Simulation summary

Crystal & Space group & Case & Functional & Theoretical energy gap [eV] & experimental value \\
\hline
orthorhombic Co2 O4 Zn1 & Imma, orthorhombic & no spin & r2SCAN+U & 1.73 & Co2 O4 Zn1 (Fd-3m): band gap 1.3 eV (film, x-ray photoemission and absorption with optical spectroscopy) \\
monoclinic O11 Y2 Zr4 & Cm, monoclinic & - & DFT (r2SCAN) & 4.50 & - \\